First-principles data

1. BiF₆Tl₃ (No. 225): DFT-PBE lattice parameter a 9.816 angstrom, crystallographic density Dx 6.575 g/cm³, mean distance to the closest neighbouring atom 2.547 angstrom, smallest first-neighbour distance of bismuth 2.269 angstrom, first-shell Bi bond distance (max.) 2.269 angstrom
2. AlPO4 (I-4): PBE0@PBE calculated band gap Eg 8.33 eV; vs expt.: AlPO4 (phase not stated): optical gap 8.1 eV
3. GeN₂OSi (No. 8), +3% uniaxial deformation along [010]: DFT-PBE lattice parameter a 5.615 angstrom, b-axis length 9.442 angstrom, length of lattice vector c 5.014 angstrom, crystallographic density Dx 3.617 g/cm³, mean distance to the closest neighbouring atom 1.730 angstrom, smallest first-neighbour distance of oxygen 1.662 angstrom
4. C40 vanadium disilicide (No. 180): MACE-MPA-0 (machine-learned potential) C44 131.8 GPa, ν_VRH 0.229, isotropic aggregate VP 9.492 km s⁻¹, shear sound speed (polycrystalline) 5.629 km s⁻¹, Debye temperature (elastic) 797.1 K; vs expt.: C44 135.7 GPa (experimental value quoted from Chu et al. 1996), Poisson's ratio 0.158 (single crystal, Hill average of measured single-crystal elastic constants), longitudinal speed of sound 8.76 km/s (by ultrasonic measurement), transverse speed of sound 5.535 km/s (ultrasonic), Debye temperature 660 K (calorimetric, low-temperature specific heat)